Simulation summary

Within PBEsol, Ru<sub>2</sub>IrAg [Pmmm, no. 47] is found to have a Poisson's ratio (Hill average) of 0.268, a longitudinal speed of sound in a polycrystal of 5.428 km/s, a transverse speed of sound in a polycrystal of 3.057 km/s and an elastic Debye temperature of 417.1 K.
Nb<sub>2</sub>AuC [R-3m, no. 166] was studied in PBEsol, where its resistivity at 300 K equals 23.1 μΩ cm.
Sr2CaInN [P4/mmm] was studied in WC, where its volume equals 26.7 Å³ per atom.
CdTiO<sub>3</sub> [R3c, no. 161] was studied in HSE06, where its calculated smallest direct gap equals 3.943 eV. Experimentally, CdTiO3 (Pnma) has a band gap of 2.8 eV (powder, diffuse reflectance).
Within PET-OMAD-S (machine-learned potential), K3TaSe3S [Cm] (remark: without LO-TO splitting) is found to have a highest zone-center phonon frequency of 427 cm⁻¹.
Cu<sub>2</sub>HgSiS<sub>2</sub>Se<sub>2</sub> [Fmm2, no. 42] was studied in PET-OMAD-S (machine-learned potential), where its formation energy equals -0.36 eV per atom.
Li<sub>2</sub>LaGaO<sub>4</sub> [I-42m, no. 121] was studied in GAM, where its elastic Debye temperature equals 419.1 K.
Within r2SCAN, In<sub>3</sub>Ga<sub>3</sub>Sb<sub>2</sub>P<sub>4</sub> [Cm, no. 8] is found to have a density of 4.990 g/cm³, a mean distance to the nearest neighbour of 2.473 Å, a lattice constant a of 15.59 Å, a lattice constant b of 4.150 Å, a lattice constant c of 9.836 Å and a β of the conventional cell of 105.6 °.
Within WC, Pd<sub>3</sub>In [Pm-3m, no. 221] (-1.6% uniaxial strain along [110]) is found to have a lowest optical phonon at the zone centre (negative if imaginary) of 117.8 cm⁻¹.
ordered AlSe<sub>0.5</sub>S<sub>0.5</sub> [P2/m, no. 10] was studied in PET-OMat-S+D3(BJ) (machine-learned potential), where its formation energy equals -0.78 eV per atom.
La2AgCu [Amm2] was studied in HSE06, where its transverse speed of sound in a polycrystal equals 1.360 km/s and its elastic Debye temperature equals 151.2 K.
Within optB88-vdW, tetragonal PbO (+3% biaxial strain in the (110) plane) is found to have a lowest optical phonon at the zone centre (negative if imaginary) of 76.23 cm⁻¹.
Within LDA, Na2PtI2Br4 [P-1] is found to have a formation energy of -1.10 eV per atom.
Ca<sub>3</sub>MgCuAg [I4/mmm, no. 139] was studied in HSE06, where its volume equals 27.3 Å³ per atom.
D019 Mg<sub>3</sub>Y was studied in vdW-DF-cx, where its density of states within about 0.2 eV of the Fermi level equals 0.851 states/eV per atom.
Within r2SCAN+D3(BJ)-ATM, BaSbBiO<sub>6</sub> [P312, no. 149] is found to have a calculated band gap of 2.39 eV.